When MoSTe (R3m) (+3.6% biaxial strain in the (0001) plane) is calculated with PBE+D3(BJ), the softest optical mode frequency at q = 0 (negative if unstable) is 159.6 cm^-1.

We ran PBEsol on tetragonal YAl4N5 (I4/mmm) and found that its elastic constant C13 is 135.4 GPa, its elastic constant C33 is 414.1 GPa, its elastic constant C44 is 178.2 GPa, its Hill-averaged Poisson ratio is 0.204, its longitudinal sound velocity vl (polycrystalline) is 9.661 km s⁻¹ and its vt (polycrystal) is 5.892 km s⁻¹.

When Cu2SnS3 (Cc) (-1.2% uniaxial strain along [010]) is calculated with PBEsol, the elastic strain energy is 0.768 meV per atom and the σ (uniaxial, tension positive) is -0.966 GPa.

We ran PBE+D3 on rhombohedral ordered In0.8Ga0.2P0.6As0.4 (R3m) (remark: doubtful) and found that its elastic constant C44 is 26.23 GPa, its Hill-averaged Poisson ratio is 0.292, its Vickers hardness (empirical model) is 4.280 GPa, its longitudinal sound velocity vl (polycrystalline) is 4.464 km s⁻¹, its vt (polycrystal) is 2.420 km s⁻¹ and its elastic-constant Debye temperature TD is 269.7 K.

We ran PBE on HfZrO4 (I41/a) (remark: doubtful: it includes the strain energy of another functional's geometry) and found that its formation enthalpy is -3.41 eV per atom.

When monoclinic Li4RuIrO6 (C2) (under biaxial strain of +2.4% in the (010) plane, other dimensions fixed) is calculated with PBEsol, the total magnetic moment per atom is 0.25 μB/atom.

When FeSe2 (P63/mmc) is calculated with PBE+D3(BJ), the total magnetic moment per atom is 0.61 μB/atom.

When InGaSe2 (P4/mmm) is calculated with WC+SOC, the DOS near EF (about ±0.2 eV) is 0.426 states/eV per atom.

When monoclinic Cd5PbS6 (Cm) is calculated with PBE+D3(BJ), the calculated direct gap Eg,dir is 1.659 eV.

We ran PBE on trigonal VZrTiN3 (P3m1) (remark: doubtful: it includes the strain energy of another functional's geometry) and found that its formation enthalpy is -1.63 eV per atom.

When monoclinic Al3Sn (C2/m) is calculated with WC (remark: without LO-TO splitting), the maximum zone-center phonon frequency (no LO-TO splitting) is 309 cm^-1.

When rhombohedral ZrTi2Nb2N5 (R3m) (-3.6% strain along the [0001] axis, no transverse cell relaxation) is calculated with PBEsol (remark: doubtful: the k-mesh, or the interpolation on it, may be too coarse), the DOS near EF (about ±0.2 eV) is 0.402 states/eV per atom.

When CsCl-type IrAl is calculated with PBE, the average Fermi velocity is 4.363 10⁵ m/s, the isotropically averaged Drude plasma energy is 4.380 eV and the directionally averaged resistivity–mean free path product is 22.86 10⁻¹⁶ Ω m².

We ran r2SCAN on monoclinic ordered PbSe0.25Te0.75 (C2/m) and found that its volume per atom is 33.4 Å³ per atom.

We ran r2SCAN on monoclinic Sc5InAlN7 (Cm) (ε_biax = -0.8% in the (001) plane) and found that its volume per atom is 11.1 Å³ per atom.

We ran SCAN on a two-dimensional crystal of GaS (gallium(II) sulfide) (-0.8% uniaxial strain along the shortest lattice vector) and found that its ionisation energy is 6.53 eV.

When YNbSe2Te2 (P-6m2) (at 4 GPa) is calculated with LDA (VWN), the DOS near EF (about ±0.2 eV) is 0.955 states/eV per atom.

When monoclinic CuGaW2O8 (P2) is calculated with PBEsol, the softest optical mode frequency at q = 0 (negative if unstable) is 99.10 cm^-1.

We ran PET-OMAD-S (machine-learned potential) on zinc-blende cadmium telluride (F-43m) (ε_biax = -1% in the (110) plane) and found that its volume per atom is 33.9 Å³ per atom. In the lab, unstrained CdTe (F-43m) shows a volume of 34.01 Å³/atom (diffraction).

We ran PBEsol on tetragonal Fe6CoPt (P4/mmm) (ε_biax = -0.5% in the (001) plane) and found that its total magnetic moment per atom is 2.25 μB/atom.

When monoclinic Nb3MoS8 (Cm) (ε_biax = +1.2% in the (100) plane) is calculated with PBE+D3(BJ), the longest Nb bond length in the first coordination shell is 2.492 Å and the relative change in the (100) interplanar spacing is -0.444 %.

When BAl2N3 (Immm) is calculated with PET-MAD-S 1.6 (machine-learned potential), the softest optical mode frequency at q = 0 (negative if unstable) is -768.7 cm^-1.

When rhombohedral GaBP2 (R3m) (at the lattice parameters of AlBP2) is calculated with PET-OMat-S (machine-learned potential), the B0 is 100 GPa.

We ran PBE on ZrSSe (C2/m) (remark: doubtful: it includes the strain energy of another functional's geometry) and found that its formation enthalpy is -1.47 eV per atom.